Simulation summary

Calculations on Al4Co5Ta (space group P4/mmm, tetragonal) with MACE-MPA-0 (machine-learned potential) yield an elastic constant C44 of 106.7 GPa, a Poisson's ratio (Hill average) of 0.284, a longitudinal speed of sound in a polycrystal of 6.366 km/s, a transverse speed of sound in a polycrystal of 3.496 km/s and an elastic Debye temperature of 504.8 K. With LDA, we obtain for a neutral Te vacancy (site 1 of 4) in Ge6SSeTe4 (space group P1) (24-atom cell, from the pure elements) (remark: doubtful: it includes the strain energy of another functional's geometry) a defect formation energy of 2.51 eV. Calculations on GeMgTa (space group P4/nmm, tetragonal) with GGA-PBEsol yield a lowest optical phonon at the zone centre (negative if imaginary) of 125.7 cm⁻¹. With r²SCAN+rVV10, we obtain for the (100) surface of HfTi4MoN6 (space group C2/m) (9.1 Å film) a work function of 3.51 eV. With HSE03, we obtain for the (100) surface of BaMnP (space group P4/nmm) (5.7 Å film) (remark: doubtful) a work function of 2.64 eV. With r²SCAN, we obtain for α-Li3N a lattice constant a of 3.610 Å and a lattice constant c of 3.856 Å. Experimentally, it has a = 3.648, c = 3.875 Å (293 K, powder X-ray diffraction). With rev-vdW-DF2, we obtain for a two-dimensional (2D) nanosheet of rhombohedral Cl3Cr (space group R-3, rhombohedral) (2 layers) an electron affinity of 5.04 eV. With optB88-vdW, we obtain for a (11-20)-oriented surface of CoIr3 (space group P-6m2, hexagonal) (5.4 Å film) (remark: doubtful: it includes the strain energy of another functional's geometry) a surface energy of 3.52 J/m2.